Calculated properties

DFT (PBEsol) run on Li13Sn5 (space group P-3m1), +1.6% uniaxial strain along [1-100], other dimensions held finished: calculated band gap = 0.00 eV
DFT (PBE) run on Ge1 Sc2 Te4 (space group I-4m2) finished: lattice constant a = 5.907 Å, lattice constant c = 11.71 Å, density = 5.469 g/cm³, mean distance to the nearest neighbour = 2.910 Å
PBE+U run on lanthanum osmium iron oxide La5Os3FeO16 (space group P-1) finished: energy of formation = -2.76 eV per atom
MEAM (force field) run on CsCl-type CoFe, P = 6 GPa (remark: without LO-TO splitting) finished: top optical phonon = 301 cm⁻¹
DFT (PBE) run on Cu2FeGeS4 (space group I-42m), +1.6% uniaxial strain along [001] (remark: not the ground state) finished: volume = 18.9 Å³ per atom [experimental value: unstrained Cu2FeGeS4 (I-42m): volume 18.63 Å³/atom (diffraction)]
r2SCAN+rVV10 run on B1 In1 N2 (space group Amm2) finished: density of states within about 0.4 eV of the Fermi level = 0.252 states/eV per atom
optB88-vdW run on L10 TiGa finished: density of states within about 0.2 eV of the Fermi level = 0.706 states/eV per atom, mean Fermi velocity = 4.248 10⁵ m/s
DFT-LDA run on ferroelectric lithium metaniobate, (0001)-plane biaxial strain: -1.5% finished: lattice constant a = 4.996 Å, lattice constant c = 13.82 Å, density = 4.929 g/cm³, mean distance to the nearest neighbour = 1.897 Å, shortest distance from Li to its first shell of neighbours = 1.970 Å, longest distance from Li to its first shell of neighbours = 2.193 Å [experimental value: unstrained LiNbO3 (point group 3m, R3c): density 4.7 g/cm³ (single crystal); unstrained LiNbO3 (trigonal, distorted ilmenite type, R3c): a = 5.147, c = 13.856 Å (single crystal)]
r2SCAN meta-GGA run on Ti2HfCN2 (space group I4/mmm), -1.5% uniaxial strain along [001] finished: mean transverse strain = 0.298 %
DFT (PBEsol) run on In2GaAlN4 (space group I-4), +3% biaxial strain in the (001) plane finished: strain normal to the (001) plane = -3.989 %
MACE-MPA-0 (machine-learned potential) run on Cr3Fe3Sn2 (space group P-6m2) finished: volume = 14.1 Å³ per atom
WC run on O2 Sc2 Se1 (space group I4/mmm), P = 6 GPa finished: volume = 13.7 Å³ per atom